Simulation summary

ordered AlTe0.25Se0.375S0.375 in Cm, sheet, 2 layers; HSE06@PBE; calculated band gap: 2.0 eV
CsLi2I3 in Immm; DFT (r2SCAN); calculated band gap: 4.4 eV
ordered Zr0.5Ti0.5O2 (100) in Pmn2_1, 3.9 Å film; hybrid DFT (HSE06); calculated band gap: 5.9 eV [experiment: bulk Zr0.5Ti0.5O2 (alloy, Pbcn): band gap = 3.65 eV (diffuse reflectance at room temperature)]
ordered Hf0.5Zr0.5S2 in C2/m; GLLB-SC; calculated band gap: 1.7 eV
Li3AlGa2S3Se3 in Cm; HSE06@PBE; calculated band gap: 1.5 eV
SnS in Pnma, (010) surface, 6.0 Å film; DFT (r2SCAN); calculated band gap: 0.8 eV [experiment: bulk SnS (Pnma): band gap = 1.06 eV (single crystal, XPS and inverse photoemission)]
SnGeO4 in Cmmm, (100) surface, 6.5 Å film; HSE06@PBE; calculated band gap: 2.7 eV
GaAl2P3 in Imm2, (100) surface, 7.7 Å film; DFT (PBEsol); calculated band gap: 1.2 eV